First-principles data

According to LDA, neutral antisite tungsten on the sulfur sublattice (next to 3 W) in a sheet of W2MoS6 (27-atom simulation cell) has a calculated widest gap in the density of states around EF of 0.672 eV and a calculated E_LUMO − E_HOMO of 0.047 eV.
According to LDA, Mo4S5Te3 [Pm] has an enthalpy of formation of -0.71 eV atom⁻¹.
At the PBE level, the (110) surface of MgTiCu2 [P4/mmm] (6.6 Å film) shows a WF of 4.00 eV.
At the PBEsol level, the neutral silicon self-interstitial in rhombohedral HfTaSi2 [R-3m, #166] (28-atom simulation cell) shows a largest host-atom relaxation distance of 0.936 Å.
At the PBEsol level, a neutral N vacancy (next to 2 Ge and 1 Hf) in HfGe5N8 [I-4] (28-atom cell) shows a mean outward displacement of first-shell atoms from the defect site of -0.177 Å and a largest host-atom relaxation distance of 0.314 Å.
At the PBEsol level, the (010) surface of TaVH [Cm] (4.8 Å film) shows a z_max − z_min of the slab's atomic positions of 3.729 Å and a shortest interatomic distance d_min of 1.751 Å.
At the LDA level, orthorhombic W2MoGe2Si4 [Fmm2, #42] shows a DOS within ~0.4 eV of EF of 0.168 states/eV per atom.
According to r2SCAN, the (110) facet of dreyerite (BiVO4) (slab thickness = 10.3 Å) has a calculated minimum direct band gap of 2.857 eV.
According to rev-vdW-DF2, a freestanding sheet of α-GeSe [Pnma, #62] (thickness of 4 layers) has an E_vac − E_VBM of 4.73 eV. In experiments on GeSe (orthorhombic layered, Pnma), the ionisation energy is 5.48 eV (XPS).
At the LDA level, tetragonal CsKH2F4 [I422, #97] shows a mh* (harmonic average over directions) of 2.204 m_e and a frequency of the highest optical mode at Γ in the computed cell of 1744 cm^-1.
According to PBE, B1 LaSe has a DOS within ~0.2 eV of EF of 0.642 states/eV per atom and a Fermi velocity averaged over the Fermi surface of 6.414 10⁵ m/s.
According to PBEsol, tetragonal La2Bi [I4/mmm, #139] has an enthalpy of formation of -0.78 eV atom⁻¹.